DFT results

At the HSE06@PBE level, a sheet of In4TeSeS2 (remark: doubtful) shows an ionization energy of 6.38 eV. At the HSE06@PBE level, a (001)-oriented surface of rock-salt MgSe (space group No. 225) (16.3-Å-thick slab) shows an ionization energy of 5.82 eV. At the PBE level, a (100)-oriented surface of monoclinic AlGaO3 (11.7-Å-thick slab) shows an ionization energy of 6.77 eV. According to rVV10, a freestanding sheet of orthorhombic GeS (space group No. 62) (5L) has an ionization energy of 5.12 eV. In experiments on GeS (orthorhombic (GeS-type, Pnma)), the ionisation energy is 5.7 eV (photoemission). According to PBE+rVV10L, a (110)-oriented surface of cubic InN (8.9-Å-thick slab) has an ionization energy of 5.18 eV. According to PBEsol, the (11-20) surface of Pb3S2Se (space group P-3m1) (8.4 Å film) has an ionization energy of 4.65 eV. At the PBEsol level, a freestanding sheet of Ga2TeSe (remark: doubtful) shows an ionization energy of 5.43 eV. At the LDA+U level, a freestanding sheet of V2Sn3O8 (space group No. 5) (2L) shows an ionization energy of 5.84 eV. According to LDA, a (11-20)-oriented surface of Zn4MgS5 (space group No. 160) (7.6-Å-thick slab) has an ionization energy of 6.23 eV. At the HSE06@PBE level, a (11-20) thin film of PtK2C2 (around 10 Å in thickness, indices relative to the ordered structure's axes, outermost K exchanged for Cs) shows an ionization energy of 2.62 eV. At the PBE level, a (11-20)-oriented surface of TiSi3C4 (space group No. 156) (7.8-Å-thick slab) shows an ionization energy of 4.83 eV. According to PW91, a (001) thin film of TiO2 (slab thickness of about 9 Å) has an ionization energy of 6.67 eV. According to PBEsol, a freestanding sheet of W2S3Se (space group No. 8) (thickness 1 layer) (remark: doubtful) has an ionization energy of 5.56 eV. At the r2SCAN+rVV10 level, a (010)-oriented surface of NbAlO4 (space group No. 60) (11.3-Å-thick slab) shows an ionization energy of 7.14 eV. At the PBE level, a (001)-oriented surface of SiGe (space group No. 15) (11.1 Å film with H-terminated surfaces) shows an ionization energy of 4.83 eV. According to HSE06@PBE, the (100) surface of BaHCl (space group P4/nmm) (8.7 Å film) has an ionization energy of 5.57 eV. According to rev-vdW-DF2, the (100) surface of TlBiSSe (space group C2/m) (15.1 Å film) has an ionization energy of 4.44 eV. According to HSE06@PBE, a freestanding sheet of LiO4I (space group No. 88) (thickness 1 layer) has an ionization energy of 9.82 eV. According to PBE+D3(BJ), a sheet of Ga2SeS (space group R3m) (2 layers) (remark: doubtful) has an ionization energy of 5.44 eV. At the PBEsol level, a (001)-oriented surface of MoIn2O6 (space group No. 136) (14.4-Å-thick slab) shows an ionization energy of 4.52 eV. At the HSE06@PBE level, a (100)-oriented surface of tetragonal LaOCl (space group No. 129) (10.3-Å-thick slab) shows an ionization energy of 6.71 eV. According to MS2, a freestanding sheet of BiSbSTe2 (space group No. 160) (3L) (remark: doubtful) has an ionization energy of 6.01 eV. According to r2SCAN, a (11-20)-oriented surface of LiBC (space group No. 194) (5.5-Å-thick slab) has an ionization energy of 4.29 eV. According to r2SCAN, a freestanding sheet of GaIn5Se6 (remark: doubtful) has an ionization energy of 6.10 eV.